How well do first-principles methods describe Rb2FeF5 (Pnma)?

Curie-Weiss temperature. Calculations give -128 K with r²SCAN+U. Measurements give -125 K (magnetic susceptibility).

Volume. Calculations give 16.42 Å³/atom with r²SCAN+U. In the lab it is 16.48 Å³/atom (diffraction).